With r2SCAN+U, we obtain for AlCaCoLaO$_{6}$ (space group R3) a maximum on-site magnetic moment of 0.96 μB, a saturation magnetisation μ_0M_s of 0.00 T and a ferromagnetic stabilization energy relative to the lowest competing magnetic order of -2 meV per magnetic atom.
Calculations on BCr (space group Cmcm) (nonmagnetic calculation) with DFT (r2SCAN) yield a modulus of rigidity (G) of 242 GPa and a Young's modulus of 580 GPa.
With DFT-PBE, we obtain for Be$_{2}$F$_{8}$K$_{2}$Pb (space group R$\bar{3}$m) a volumetric mass density of 4.10 g cm⁻³, an energy above the convex hull of competing phases of 3 meV atom⁻¹ and a cohesive energy of 4.61 eV atom⁻¹. In the lab, Be2F8K2Pb (R-3m) shows a density of 4.29 g/cm³ (palmierite type, X-ray diffraction).
With DFT-PBE, we obtain for Sc2AlSi2 (space group P4/mbm) a net spin moment of 0.00 Bohr magnetons per atom.
With r2SCAN+rVV10, we obtain for TlZr2N (space group #194) a net spin moment of 0.00 Bohr magnetons per atom.
With DFT-PBE, we obtain for Ni3B4 (space group Immm) a formation enthalpy of -0.06 eV atom⁻¹.
With PBE against the same mixture, we obtain for Ru$_{3}$Si$_{2}$Th (space group P6/mmm) (compare: mixture) an energy above the competing phase assemblage with the Perdew-Burke-Ernzerhof functional of 46 meV atom⁻¹.
With DFT (r2SCAN), we obtain for Al$_{2}$FeZr$_{5}$ (space group I4/mcm) a net spin moment of 0.01 Bohr magnetons per atom.
Calculations on NiPbZr (space group F$\bar{4}$3m) with DFT-PBE yield a formation enthalpy of -0.40 eV atom⁻¹.
With DFT (r2SCAN), we obtain for CCaO$_{3}$ (space group Pnma) a net spin moment of 0.00 Bohr magnetons per atom.
Calculations on RbTl2InF6 (space group R-3) with hybrid DFT (HSE06) yield a calculated energy gap of 5.58 eV.
With HSE06+D3, we obtain for HfLaNO$_{2}$ (space group P2$_{1}$2$_{1}$2$_{1}$) a calculated energy gap of 3.82 eV. Experimentally, HfLaNO2 (Pnma) has a band gap of 3.35 eV.
Calculations on LiMgN (space group Pnma) with DFT-PBE yield a calculated minimum direct energy gap of 2.23 eV. Experiment gives LiMgN (alloy, Fm-3m) a band gap of 3.2 eV (photoacoustic spectroscopy).
With r2SCAN+rVV10, we obtain for UPTe (space group I4/mmm) a maximum on-site magnetic moment of 2.06 μB, a saturation magnetisation μ_0M_s of 0.00 T, a modulus of the electron spin polarization P(E$_{F}$) of 0.0 % and a ferromagnetic stabilization energy relative to the lowest competing magnetic order of -45 meV per magnetic atom. Experiment gives it an ordered moment of 1.44 μB (for U, at liquid helium temperature, by neutron diffraction) and a saturation moment per atom of 0.4567 μB (5 K, spontaneous moment from easy-axis magnetisation).
Calculations on BaSiN2 (space group Cmce) with PBEsol, at 300 K with vibrations yield an atomic volume at 300 K with phonon contributions (PBEsol) of 15.11 Å^3/atom. Measurements on it find a volume of 15.09 Å³/atom (150 K, diffraction).
Calculations on Li2MnF4 (space group Pmn21) with DFT-PBE yield a net spin moment of 0.00 Bohr magnetons per atom.
With DFT (r2SCAN), we obtain for CeZnSn (space group P-6m2) a maximum on-site magnetic moment of 1.11 μB and a modulus of the electron spin polarization P(E$_{F}$) of 69 %.
With DFT (r2SCAN), we obtain for Be$_{2}$CoTi (space group F$\bar{4}$3m) (nonmagnetic calculation) a mean atomic volume of 10.5 Å^3/atom.
With DFT (r2SCAN), we obtain for MnTe$_{2}$Tl (space group R3m) a formation enthalpy of -0.43 eV atom⁻¹.
With DFT (r2SCAN), we obtain for Ga$_{2}$NiS$_{4}$Zn (space group I$\bar{4}$) a modulus of rigidity (G) of 39 GPa and a Young's modulus of 102 GPa.
With r2SCAN+rVV10, we obtain for CrO$_{4}$V-III a volumetric mass density of 4.10 g cm⁻³ and a cohesive energy of 5.88 eV atom⁻¹.
Calculations on AsMnNi (space group P$\bar{6}$2m) with r2SCAN+rVV10 yield a mean atomic volume of 13.5 Å^3/atom.
Calculations on Zr5Ge4 (space group P63/mcm) with DFT (r2SCAN) yield a net spin moment of 0.00 Bohr magnetons per atom.
With r2SCAN+U, we obtain for Ni2(BO3)(NO3) (space group R32) a mean atomic volume of 9.5 Å^3/atom.
With r2SCAN fit to orders, Monte Carlo, we obtain for LaO$_{6}$OsTi (space group P4$_{2}$/m) (transition: Néel) a Néel temperature T$_{N}$ from a fit to the energies of magnetic orderings of 174 K.
Calculations on S$_{4}$SnTi$_{5}$ (space group P$\bar{6}$m2) with DFT-PBE yield a volumetric mass density of 5.07 g cm⁻³, a cohesive energy of 5.42 eV atom⁻¹ and a DOS at the Fermi level of 0.36 per eV per atom.
Calculations on CdCsSb (space group I4$_{1}$md) with HSEsol yield a formation enthalpy of -0.34 eV atom⁻¹.
With DFT (r2SCAN), we obtain for FeSe$_{4}$V$_{2}$ (space group Pm) a volumetric mass density of 5.57 g cm⁻³, a cohesive energy of 4.22 eV atom⁻¹ and a DOS at the Fermi level of 0.19 per eV per atom.
Calculations on CaBe2Ge2-type Ir$_{2}$Si$_{2}$Y with DFT (r2SCAN) yield a bulk modulus K of 194 GPa.
Calculations on FeO$_{6}$V$_{2}$ (space group C2/c) with r2SCAN+U yield a mean atomic volume of 13.6 Å^3/atom.
Calculations on K$_{4}$PdSn$_{4}$ (space group I222) with DFT (r2SCAN) yield a formation enthalpy of -0.38 eV atom⁻¹.
With DFT-PBE, we obtain for EuGd$_{2}$O$_{4}$ (space group Cmcm) a mean atomic volume of 15.4 Å^3/atom.